Task: estimate the PBEsol result for GaAl3N4 [P3m1] (at 15 GPa).
Answer: volume 10 Å³/atom

Task: estimate the PET-OMAD-S (machine-learned potential) result for the hafnium tantalum nickel silicide HfTaNi4Si4 [Cmmm] (at 15 gigapascals).
Answer: volume 12 Å³/atom

Task: estimate the MACE-MPA-0 (machine-learned potential) result for the zirconium oxide Zr3O4 [I4/mmm].
Answer: volume 13 Å³/atom

Q: What does vdW-DF2 give for ThCr2Si2-type LaCo2P2 [I4/mmm] (at 6 gigapascals)?
A: The volume is 17 Å³/atom.

Q: What does LDA give for the indium gallium aluminum phosphide InGaAl3P5 [R3m]?
A: The volume is 21 Å³/atom.

Task: estimate the PBEsol result for C2 N4 V1 Zr5 [P-6m2].
Answer: volume 12 Å³/atom

Task: estimate the PET-OMat-S (machine-learned potential) result for Hf2Pd3Ag [P4mm] (-0.5% uniaxial strain along [001]).
Answer: volume 17 Å³/atom

Q: What does r2SCAN give for TaNi intermetallic [P4/mmm]?
A: The volume is 14 Å³/atom.

Task: estimate the BEEF-vdW result for NbAg4 intermetallic [I4/m].
Answer: volume 18 Å³/atom

Task: estimate the OFR2 result for ordered SnS0.25Se0.75 [R-3m].
Answer: volume 26 Å³/atom

Task: estimate the LDA result for ScAlIr2 intermetallic [P4/mmm].
Answer: volume 14 Å³/atom

Task: estimate the HSE06+D3 result for α-krypton(II) fluoride (at 6 gigapascals).
Answer: volume 15 Å³/atom

Q: What does SevenNet-0 (machine-learned potential) give for Cu1 Lu1 O1 Te1 [P4/nmm]?
A: The volume is 18 Å³/atom.

Task: estimate the r2SCAN+D3(BJ) result for YAlF6 [Fm-3m].
Answer: volume 16 Å³/atom

Task: estimate the r2SCAN result for the barium strontium ruthenium phosphide BaSrRu4P4 [Cmmm].
Answer: volume 19 Å³/atom

Q: What does r2SCAN give for the chromium molybdenum vanadium nitride Cr2MoVN4 [P3m1] (+1.6% equibiaxial strain in (0001))?
A: The volume is 9 Å³/atom.

Task: estimate the HSE06 result for ruthenium monosilicide [Immm].
Answer: volume 13 Å³/atom

Task: estimate the MACE-MPA-0 (machine-learned potential) result for Mg3 S1 Se1 Te1 [Imm2].
Answer: volume 28 Å³/atom

Q: What does r2SCAN give for PbSi3CGe3 [Pmm2]?
A: The volume is 20 Å³/atom.

Q: What does PBEsol give for As1 Ga3 P1 Sb1 [Cm]?
A: The volume is 24 Å³/atom.

Task: estimate the PBEsol result for H1 I2 K1 [I4/mcm].
Answer: volume 34 Å³/atom

Task: estimate the r2SCAN result for Pb3CdSSe3 [R3m].
Answer: volume 27 Å³/atom

Q: What does PET-OMat-S (machine-learned potential) give for Hg4 Mg1 S1 Te4 [Imm2]?
A: The volume is 34 Å³/atom.

As measured, unstrained Ag (Fm-3m) has a volume of 16.87 Å³/atom (diffraction).
Task: estimate the LDA result for Ag [Fm-3m] (+2% uniaxial strain along [110]).
Answer: volume 16 Å³/atom

Q: What does r2SCAN+SOC give for the beryllium gallium boride BeGaB [F-43m]?
A: The volume is 10 Å³/atom.

Q: What does HSE03 give for MnAu5 intermetallic [Cmmm]?
A: The volume is 17 Å³/atom.

Q: What does SevenNet-0 (machine-learned potential) give for B4Al3NP6 [R3m]?
A: The volume is 14 Å³/atom.

Q: What does PBEsol give for Hg4 S2 Se1 Te1 [Amm2]?
A: The volume is 28 Å³/atom.

Q: What does PET-OMat-S (machine-learned potential) give for elpasolite Cs2NaYF6 [Fm-3m]?
A: The volume is 19 Å³/atom.

Q: What does r2SCAN give for Cd3Ir2Ag intermetallic [P4/mmm]?
A: The volume is 17 Å³/atom.

Measurements on In2S3 (R-3c) find a volume of 21.83 Å³/atom (diffraction).
Q: What does PET-OMAD-S (machine-learned potential) give for corundum-type diindium trisulfide?
A: The volume is 22 Å³/atom.

Task: estimate the PBEsol result for Mn2FePb intermetallic [P4/mmm].
Answer: volume 15 Å³/atom